Calculated properties

## La2Ni4CuSi3 in P-4m2, -1.5% biaxial strain in the (110) plane
SevenNet-0 (machine-learned potential) results
volume: 16.1 Å³ per atom

## tetragonal InVO<sub>4</sub> (indium orthovanadate) in I4<sub>1</sub>/a, sheared by +4.5% between the [100] and [001] axes
r2SCAN results
energy relative to the unstrained cell: 2.360 meV/atom
shear stress: 1.503 GPa

## cubic In<sub>4</sub>CdLi<sub>3</sub>La<sub>4</sub>Mg<sub>4</sub> in P-43m
PET-OMat-S (machine-learned potential) results
formation energy: -0.34 eV per atom

## rhombohedral CdPb<sub>6</sub>STe<sub>6</sub> in R3m, +1% (0001) biaxial strain
PBEsol results
energy relative to the unstrained cell: 1.179 meV/atom
mean in-plane stress, positive in tension: 0.623 GPa

## Ga2Al4P3Sb3 in P-4m2, P-4m2 order with 44% unlike pairs
HSE06 results
volume: 24.5 Å³ per atom

## rhombohedral Ru<sub>2</sub>LuLaO<sub>6</sub> in R3
SevenNet-0 (machine-learned potential) results
remark: doubtful: it relaxed to a cell whose proportions differ from the given one's by over 8%; without LO-TO splitting
highest zone-center phonon frequency: 597 cm⁻¹

## beta-CuCNS in R3m, -2% (10-10) biaxial strain
HSE06 results
volume: 17.8 Å³ per atom
lab value: unstrained CuCNS (Pbca): volume = 16.53 Å³/atom (diffraction)

## orthorhombic CuHfSi in Pnma
MS-B86bl results
density of states within about 0.4 eV of the Fermi level: 0.406 states/eV per atom

## tetragonal CrNbF<sub>6</sub> in P4/mmm
PET-OMat-S (machine-learned potential) results
elastic constant C11: 77.20 GPa
elastic constant C12: 64.61 GPa
elastic constant C13: 11.17 GPa
elastic constant C33: 231.4 GPa
elastic constant C44: 9.88 GPa

## HgZnSe2 in Ima2
SCAN0 results
remark: doubtful: it includes the strain energy of another functional's geometry
energy relative to the R3m order: -7.149 meV/atom

## rhombohedral dibismuth triselenide, under uniaxial strain of -1% in the [11-20] direction
GFN1-xTB (tight binding) results
volume: 25.6 Å³ per atom
lab value: unstrained Bi2Se3 (R-3m): volume = 28.38 Å³/atom (diffraction)

## orthorhombic AgC<sub>6</sub>F<sub>5</sub> ((pentafluorophenyl)silver(I)) in Cmcm
DD-r2SCANH results
computed smallest direct gap: 6.269 eV

## cubic InSc<sub>3</sub>O in Pm-3m, under uniaxial strain of +1% in the [111] direction
r2SCAN results
volume: 17.6 Å³ per atom

## Ag2CaSnO4 in P2/m
PBEsol results
volume: 13.5 Å³ per atom

## CoB4O7 in Cmcm, spins alternating (001) planes
MS-B86bl results
remark: doubtful: it includes the strain energy of another functional's geometry
energy relative to the ferromagnetic start: -3.64 meV per Co atom

## orthorhombic Ga<sub>4</sub>PtIrSr<sub>2</sub> in Amm2
revTPSS results
remark: doubtful: it includes the strain energy of another functional's geometry
formation energy: -0.62 eV per atom